DFT results

[DFT (PBEsol)] TiV2NbO8 (Pmmm), at 10 GPa: density of states within about 0.4 eV of the Fermi level = 0.462 states/eV per atom, spin polarisation near the Fermi level = 76.89 %, largest spin moment on one atom = 1.048 μB
[DFT-LDA] ZrGe2SiO8 (Imm2): energy relative to the Cmm2 order = -4.754 meV/atom
[PET-OMat-S (machine-learned potential)] zinc-blende InSb (F-43m), -1% biaxial strain in the (111) plane: lowest optical phonon at the zone centre (negative if imaginary) = 163.5 cm⁻¹
[PBE+U] GdWVO6 (P-31c): net moment = 1.0 μB/atom
[PET-OMAD-S (machine-learned potential)] Mo6PbSn (Pm-3) (remark: without LO-TO splitting): top optical phonon = 240 cm-1
[LAK] PdSeS (Pca21), +1.5% biaxial strain in the (001) plane, other dimensions held (remark: doubtful: the gap is so narrow that the bands may be crossed or inverted): calculated smallest direct gap = 0.825 eV; vs experimental value: unstrained PdSeS (alloy, Pbca): band gap 0.65 eV
[DFT (PBEsol)] Zr4PtZn (C2/m), +2% uniaxial strain along [100]: longest distance from Zr to its first shell of neighbours = 3.801 Å, mean transverse strain = -0.756 %
[DFT (PBEsol)] CrCoBr4 (Cmmm), at 4 GPa: net moment = 0.2 μB/atom